r2SCAN+rVV10 gives a Sn(100)/rock salt-structured MgO(001) stack an interfacial spacing d of 3.10 angstrom. r2SCAN+rVV10 with HSE06 band edges predicts that I4/mmm Cs2HgO2(001) on R-3m AgInO2(01-12) has a hole barrier from Cs2HgO2 into AgInO2 of 0.989 eV and an electron barrier from AgInO2 into Cs2HgO2 of 2.78 eV. r2SCAN+rVV10 with HSE06 band edges predicts that a 3C-Ag(110)/orthorhombic CaB2O4(001) stack (remark: this method failed a lab check: a barrier's change between two metals on one substrate) has an n-type Schottky barrier height of 3.01 eV and a p-type Schottky barrier height of 4.21 eV. r2SCAN+rVV10 with HSE06 band edges gives Pd(111) on Nb2O5(110) (B-type pentoxide structure) an n-type Schottky barrier height of 1.68 eV. r2SCAN meta-GGA gives Mn3FeSi4 (R3, #146) a magnetization M of 0.90 μB/atom. HSE06+SOC gives the Ga0.3125Al0.6875N–Ga0.6875Al0.3125N heterointerface (substrate: GaN(0001)) an electron barrier from Ga0.3125Al0.6875N into Ga0.6875Al0.3125N of -0.476 eV, a calculated band gap of Ga0.3125Al0.6875N of 4.45 eV and a calculated band gap of Ga0.6875Al0.3125N of 3.80 eV. OFR2 gives D019 Ni3Sn a V/N of 12.4 A^3/atom. In experiments on Ni3Sn (P63/mmc), the volume is 12.89 Å³/atom (diffraction). HSE06+SOC predicts that the Ga0.5625In0.4375P–In0.125Al0.75Ga0.125As heterointerface (substrate: In0.125Al0.875As(001)) has an electron barrier from Ga0.5625In0.4375P into In0.125Al0.75Ga0.125As of 0.139 eV, a hole barrier from Ga0.5625In0.4375P into In0.125Al0.75Ga0.125As of -0.00388 eV, a calculated band gap of Ga0.5625In0.4375P of 1.79 eV and a calculated band gap of In0.125Al0.75Ga0.125As of 1.93 eV. r2SCAN+rVV10 with HSE06 band edges predicts that the cubic SrO(100)/monoclinic Al2O3(100) interface has a hole barrier from SrO into Al2O3 of 1.10 eV and an electron barrier from Al2O3 into SrO of -0.762 eV. r2SCAN+rVV10 gives anticotunnite Cs2S(100) deposited on kesterite-type Cu2ZnSnS4(100), lattice match 2 a shortest film–substrate distance of 3.31 angstrom. r2SCAN+rVV10 predicts that R-3m RbTmO2(0001) on Fd-3m Ge(111) has an ideal work of separation of 0.495 J m⁻², a shortest film–substrate distance of 3.73 angstrom and an interfacial dipole shift of -3.78 eV. r2SCAN+rVV10 with HSE06 band edges predicts that a tetragonal CoPt(001)/scheelite-type CaWO4(001) stack (remark: this method failed a lab check: a barrier's change between two metals on one substrate) has an n-type Schottky barrier height of 1.19 eV and a p-type Schottky barrier height of 4.39 eV. r2SCAN with HSE06 band edges predicts that HfC on InP(001) (remark: this method failed a lab check: a barrier's change between two contacts on one III–V crystal; this method failed a lab check: a barrier's change between two nitrides or other such compounds on Si or Ge) has an n-type Schottky barrier height of 0.166 eV and a p-type Schottky barrier height of 1.17 eV. r2SCAN+rVV10 gives P-3m1 PtTe2(0001) on Fm-3m TiN(100) an ideal work of separation of 0.797 J m⁻², a shortest film–substrate distance of 2.96 angstrom and a contact potential of 1.73 eV. r2SCAN+rVV10 predicts that hexagonal V2AlC(0001) deposited on hexagonal AgCoO2(0001) has a shortest film–substrate distance of 2.70 angstrom and an interfacial dipole shift of 0.993 eV. r2SCAN+rVV10 gives face-centered cubic Pt(110) deposited on orthorhombic Ag3PSe4(010) a shortest film–substrate distance of 2.35 angstrom and an interfacial dipole shift of 0.178 eV.